We ran MS2 on B2 TiRu [Pm-3m] and found that its mean atomic volume is 14.4 Å³ per atom. Experimentally, it has a volume of 14.42 Å³/atom (diffraction).
When Ca3PCl3 perovskite ((001) plane strained biaxially by +1.5%) is calculated with PET-MAD-S 1.6+D3(BJ) (machine-learned potential), the mean atomic volume is 26.5 Å³ per atom. Experimentally, unstrained Ca3PCl3 (Pm-3m) has a volume of 26.22 Å³/atom (diffraction).
When cesium hexafluorogermanate (Cs2GeF6) [Fm-3m, no. 225] is calculated with DFT (PBEsol), the mean atomic volume is 19.8 Å³ per atom. When it is measured, the volume is 20.18 Å³/atom (diffraction).
We ran SevenNet-0 (machine-learned potential) on RuW2MoC4 [Pmm2, no. 25] and found that its mean atomic volume is 10.5 Å³ per atom.
When CdZn2SSe2 [I-4m2, no. 119] is calculated with PET-OMAD-S (machine-learned potential), the mean atomic volume is 23.0 Å³ per atom.
When rock-salt calcium selenide is calculated with PBE+D3, the mean atomic volume is 25.9 Å³ per atom.
When BeHgZnTe3 [P3m1, no. 156] is calculated with DFT (PBEsol), the mean atomic volume is 28.0 Å³ per atom.
We ran DFT (PBEsol) on KBa3 [Fm-3m, no. 225] and found that its mean atomic volume is 61.4 Å³ per atom.
When NbRe2 [I4/mmm, no. 139] is calculated with DFT (PBEsol), the mean atomic volume is 15.5 Å³ per atom.
When potassium iodide (KI) [Fm-3m, no. 225] (at 3 gigapascals) is calculated with RPBE, the mean atomic volume is 41.0 Å³ per atom. When KI (Fm-3m) at ambient pressure is measured, the volume is 43.78 Å³/atom (diffraction).
We ran PET-OMat-S+D3(BJ) (machine-learned potential) on B2NP [Cm, no. 8] (-1.5% uniaxial strain parallel to [010]) and found that its mean atomic volume is 9.4 Å³ per atom.
We ran DFT (PBEsol) on HfTa2C3 [I4/mmm, no. 139] and found that its mean atomic volume is 11.3 Å³ per atom.